MgO (R3m) was studied in r2SCAN, where its lowest optical phonon at the zone centre (negative if imaginary) equals 150.5 cm⁻¹.
Cu5Rh (#65) (strained +5.4% in shear between [100] and [001]) was studied in PET-MAD-S 1.6 (machine-learned potential), where its lowest optical phonon at the zone centre (negative if imaginary) equals 132.3 cm⁻¹.
Within r²SCAN+D3(BJ), B2Cl3I3 (#6) (under 4.5 GPa) is found to have a lowest optical phonon at the zone centre (negative if imaginary) of 44.96 cm⁻¹.
Within PBEsol, Ga6AsP2Sb3 (#12) (in the unit cell of In6AsP2Sb3) is found to have a lowest optical phonon at the zone centre (negative if imaginary) of -55.77 cm⁻¹.
GaIn3Te2Se2 (#160) (strained +0.75% in shear between [1-100] and [11-20]) was studied in rVV10, where its lowest optical phonon at the zone centre (negative if imaginary) equals 18.46 cm⁻¹.
IrMoTa2 (#123) (in the unit cell of Ta2MoCo) was studied in PBEsol (remark: doubtful: differences from other cells or methods may come from unequal k-meshes, smearings or other settings), where its lowest optical phonon at the zone centre (negative if imaginary) equals 120.9 cm⁻¹.
Within PBEsol, rhombohedral CuScO2 (-2.4% axial strain along [1-100] at fixed cross-section) is found to have a lowest optical phonon at the zone centre (negative if imaginary) of 132.1 cm⁻¹, a mean electronic relative permittivity of 6.201 and a long-wavelength refractive index (mean over directions) of 2.490.
Within r²SCAN+rVV10, PbAt2 (P63mc) is found to have a lowest optical phonon at the zone centre (negative if imaginary) of 13.63 cm⁻¹.
Within PBEsol, HfNbN2 (Pmma) is found to have a lowest optical phonon at the zone centre (negative if imaginary) of 134.7 cm⁻¹, an electron-phonon coupling constant λ of 0.479 and an electrons' mean free path at 300 K of 4.975 nm.
Within rVV10, SnScTe3 (#162) is found to have a lowest optical phonon at the zone centre (negative if imaginary) of 34.70 cm⁻¹.
ZnBe2MgS4 (#111) (ε_biax = +2% in the (001) plane) was studied in LDA, where its lowest optical phonon at the zone centre (negative if imaginary) equals 113.5 cm⁻¹.
Within PBEsol, SiTe2 (#122) (ε_[001] = +0.8%, uniaxial) is found to have a lowest optical phonon at the zone centre (negative if imaginary) of 40.43 cm⁻¹, a mean lattice thermal conductivity at 300 K of 1.524 W/(m K), a lattice thermal conductivity across the c axis at 300 K of 1.324 W/(m K), a lattice thermal conductivity along the c axis at 300 K of 1.922 W/(m K) and a mean lattice thermal conductivity at 300 K with a single isotope of each element of 1.558 W/(m K).
Ba4P2IBr (#10) was studied in r2SCAN, where its lowest optical phonon at the zone centre (negative if imaginary) equals 49.13 cm⁻¹, its mean electronic relative permittivity equals 5.108 and its long-wavelength refractive index (mean over directions) equals 2.260.
Within PBEsol, TlNaS2 (#166) is found to have a lowest optical phonon at the zone centre (negative if imaginary) of 106.6 cm⁻¹, a mean lattice thermal conductivity at 300 K of 1.395 W/(m K), a lattice thermal conductivity across the c axis at 300 K of 1.621 W/(m K), a lattice thermal conductivity along the c axis at 300 K of 0.943 W/(m K) and a mean lattice thermal conductivity at 300 K with a single isotope of each element of 1.396 W/(m K).
Cs4RbCuO2S (P4/mmm) was studied in r2SCAN, where its lowest optical phonon at the zone centre (negative if imaginary) equals 10.13 cm⁻¹.
InCuSc2 (#123) was studied in SG4, where its lowest optical phonon at the zone centre (negative if imaginary) equals 108.5 cm⁻¹.
HfCaN2 (#141) was studied in PBEsol, where its lowest optical phonon at the zone centre (negative if imaginary) equals -188.5 cm⁻¹.
Within PET-OMat-S (machine-learned potential), Sn2V2CGe3 (Pmm2) is found to have a lowest optical phonon at the zone centre (negative if imaginary) of -109.2 cm⁻¹.
Within r2SCAN, Zn3MgTe4 (#115) is found to have a lowest optical phonon at the zone centre (negative if imaginary) of 44.11 cm⁻¹.
TiMoGe2Si2 (Amm2) (+2% uniaxial strain along [001], other dimensions held) was studied in PBEsol, where its lowest optical phonon at the zone centre (negative if imaginary) equals 133.7 cm⁻¹.
Within PBEsol, SnCSi (#44) (under biaxial strain of +2.4% in the (001) plane, other dimensions fixed) is found to have a lowest optical phonon at the zone centre (negative if imaginary) of 87.15 cm⁻¹.
Within PET-OMAD-S+D3(BJ) (machine-learned potential), Bi2SrO4 (#12) is found to have a lowest optical phonon at the zone centre (negative if imaginary) of 43.38 cm⁻¹.
WZn2MgN4 (#121) was studied in PBEsol, where its lowest optical phonon at the zone centre (negative if imaginary) equals 150.5 cm⁻¹, its mean electronic relative permittivity equals 6.456, its long-wavelength refractive index (mean over directions) equals 2.541 and its birefringence (extraordinary less ordinary index) equals 0.186.
Within MACE-MPA-0 (machine-learned potential), Ga5In3N6As2 (P3m1) is found to have a lowest optical phonon at the zone centre (negative if imaginary) of 13.59 cm⁻¹.
ZnTe (F-43m) (-1% biaxial strain in the (001) plane) was studied in PBEsol, where its lowest optical phonon at the zone centre (negative if imaginary) equals 183.5 cm⁻¹, its mean lattice thermal conductivity at 300 K equals 22.21 W/(m K), its lattice thermal conductivity across the c axis at 300 K equals 22.10 W/(m K), its lattice thermal conductivity along the c axis at 300 K equals 22.45 W/(m K) and its mean lattice thermal conductivity at 300 K with a single isotope of each element equals 23.46 W/(m K). Measurements on unstrained ZnTe (F-43m) find a thermal conductivity of 0.18 W/(cm K) (300 K, lattice part) and a thermal conductivity of 18 W/(m K) (300 K).
V3B4 (#71) (ε_[100] = -1%, uniaxial) was studied in PBEsol, where its lowest optical phonon at the zone centre (negative if imaginary) equals 254.6 cm⁻¹.
NiPtHfSi2 (#119) was studied in HSE06, where its lowest optical phonon at the zone centre (negative if imaginary) equals 19.04 cm⁻¹.
Within r2SCAN, MgCdHg3Te5 (R3m) is found to have a lowest optical phonon at the zone centre (negative if imaginary) of 16.13 cm⁻¹.
Within r2SCAN, FeMn2Nb3 (#123) is found to have a lowest optical phonon at the zone centre (negative if imaginary) of 95.83 cm⁻¹.
LaHf2In3 (P4/mmm) was studied in PET-OMat-S (machine-learned potential), where its lowest optical phonon at the zone centre (negative if imaginary) equals 60.15 cm⁻¹.
SnTi4GeAs2Te4 (#121) (under 6 GPa) was studied in r²SCAN+D3(BJ), where its lowest optical phonon at the zone centre (negative if imaginary) equals 74.04 cm⁻¹.
Lu2Y2GaN5 (R-3m) (on the lattice of Lu2In2GaN5) was studied in r2SCAN, where its lowest optical phonon at the zone centre (negative if imaginary) equals 70.85 cm⁻¹, its mean electronic relative permittivity equals 9.312 and its long-wavelength refractive index (mean over directions) equals 3.051.